chalcopyrite CuInSe2 in I-42d was studied in r²SCAN+rVV10, where its elastic constant C33 equals 83.1 GPa, its elastic constant C44 equals 33.0 GPa and its elastic constant C66 equals 32.5 GPa.
Within HSEsol, Y3Ga5O12 in Ia-3d is found to have a calculated minimum vertical gap between the valence and conduction bands of 5.44 eV. Measurements on Y3Ga5O12 (Ia-3d) find a band gap of 6.6 eV (garnet, 298 K).
Within r2SCAN meta-GGA, fluorite-type strontium chloride in Fm-3m is found to have a heat of formation of -2.86 eV atom⁻¹. Experiment gives it a formation enthalpy of -828 kJ/mol (standard enthalpy, from Born-Haber cycle data).
Ti3AlC2 in P63/mmc was studied in OFR2, where its heat of formation equals -0.90 eV atom⁻¹.
Within BEEF-vdW, K3GdF6 in P2_1/c is found to have a spin moment at the Gd site of 6.82 μ_B.
Within r²SCAN with independent particles and r²SCAN's gap, at long wavelengths, rock-salt LiBr in Fm-3m (on the r2SCAN structure) is found to have a refractive index n of 1.84 and a double refraction of 0.000. In the lab, it shows a refractive index of 1.784 (cubic, at 589 nm).
Within vdW-DF2, EuPd2Si2 in I4/mmm is found to have a volume per atom of 19.7 A^3/atom.
SrGa2S4 in Fddd was studied in rVV10, where its heat of formation equals -1.23 eV atom⁻¹.
MnP-type iridium monosilicide in Pnma was studied in DFT (PBEsol), where its unit-cell edge length a equals 5.529 angstrom, its b lattice parameter equals 3.236 angstrom and its c-axis lattice parameter equals 6.261 angstrom. Experiment gives it a = 5.558, b = 3.211, c = 6.273 Å (diffraction, on the paper's own axes).
monoclinic lanthanum vanadate was studied in RPBE, where its highest Γ phonon frequency (with NAC) equals 887 cm⁻¹.
perovskite BaZrS3 in Pnma was studied in r²SCANh, where its unit-cell edge length a equals 7.121 angstrom, its b lattice parameter equals 10.015 angstrom and its c-axis lattice parameter equals 7.029 angstrom. When it is measured, a = 7.064, b = 9.984, c = 7.022 Å (powder X-ray diffraction, on the paper's own axes).
Within HSE06 hybrid DFT, EuF2 in Fm-3m is found to have an elastic constant C33 of 119 GPa, an elastic constant C44 of 29.4 GPa and an elastic constant C66 of 29.4 GPa. When EuF2 (Fm-3m) is measured, the C44 is 29.91 GPa (single crystal).
Heusler Ni2TiIn was studied in DFT (PBEsol), where its volume per atom equals 13.8 A^3/atom.
Ti2GeC MAX phase was studied in RPBE, where its B_0 equals 146 GPa. In experiments on it, the bulk modulus is 211 GPa (MAX phase).
Within r2SCAN meta-GGA, CASN in Cc is found to have a heat of formation of -1.53 eV atom⁻¹.
Within HSE06 hybrid DFT, Dy3Ga5O12 in Ia-3d is found to have a unit-cell edge length a of 12.272 angstrom. In the lab, it shows a = 12.32 Å (garnet).
Within revTPSS, B20 osmium monosilicide is found to have a unit-cell edge length a of 4.728 angstrom. Experimentally, it has a = 4.731 Å (powder diffraction).
Within DFT (PBEsol), SnGeS3 in P2_1/c is found to have a heat of formation of -0.40 eV atom⁻¹.
Within B3LYP, EuMg2Sb2 in P-3m1 is found to have a calculated band-gap energy of 1.76 eV.
cubic nickel chromite was studied in r²SCANh, where its volume per atom equals 10.2 A^3/atom. In experiments on it, the volume is 10.24 Å³/atom (302 K, diffraction).
Within r²SCANh, marcasite-type osmium diantimonide is found to have a unit-cell edge length a of 5.947 angstrom, a b lattice parameter of 6.701 angstrom and a c-axis lattice parameter of 3.227 angstrom. Experiment gives it a = 5.912, b = 6.653, c = 3.196 Å (diffraction, on the paper's own axes).
Within r²SCAN+D3, V2CAs MAX phase is found to have a spin moment at the V site of 0.00 μ_B.
Within r²SCAN+D4, Ba2YInSe5 in Cmc2_1 is found to have a unit-cell edge length a of 4.275 angstrom, a b lattice parameter of 18.887 angstrom and a c-axis lattice parameter of 13.373 angstrom. Experiment gives it a = 4.252, b = 18.74, c = 13.271 Å (153 K, diffraction, on the paper's own axes).
Within r2SCAN meta-GGA, BaSO4 in Pnma (on the r2SCAN+D4 structure) is found to have an optical permittivity ε_opt of 2.75.
Within SCAN, molybdenum antimonide in Im-3m is found to have a spin moment at the Mo site of 0.00 μ_B.
copper(I) fluoride in F-43m was studied in DFT (PBE), where its magnetic moment per atom equals 0.00 μB per atom.
Within BEEF-vdW, willemite-type zinc germanate is found to have a volume per atom of 14.0 A^3/atom. When it is measured, the volume is 13.41 Å³/atom (diffraction).
Within rVV10, gupeiite (triiron silicide) is found to have a heat of formation of -0.26 eV atom⁻¹. In the lab, it shows a formation enthalpy of -94.13 kJ/mol.
strontium chromate in P2_1/c was studied in HSE06 hybrid DFT, where its calculated minimum vertical gap between the valence and conduction bands equals 4.46 eV.
Within vdW-DF2, B1 potassium fluoride is found to have a polycrystalline shear modulus G of 18.7 GPa, a tensile modulus (isotropic) of 47.4 GPa, an effective isotropic Poisson ratio of 0.269, an elastic constant C11 of 75.7 GPa, an elastic constant C12 of 13.5 GPa and an elastic constant C13 of 13.5 GPa. When KF (Fm-3m) is measured, the shear modulus is 16.7 GPa (NaCl structure, polycrystal, 298 K, Voigt-Reuss-Hill average of single-crystal constants, from single-crystal elastic constants), the Young's modulus is 41 GPa, the Poisson's ratio is 0.27 (rock salt, 298 K, Hill average of single-crystal constants, ultrasonic pulse), the C11 is 65.6 GPa (NaCl structure, single crystal, 298 K, adiabatic, ultrasonic) and the C12 is 15.2 GPa (single crystal, 300 K).
Within G₀W₀@r²SCAN, plus r²SCAN's shift by spin-orbit coupling, gamma-Ge3N4 in Fd-3m (on the r2SCAN structure) is found to have a calculated band-gap energy of 3.57 eV.
Cu3CdTi4O12 in Im-3 was studied in r²SCAN0, where its calculated band-gap energy equals 4.64 eV.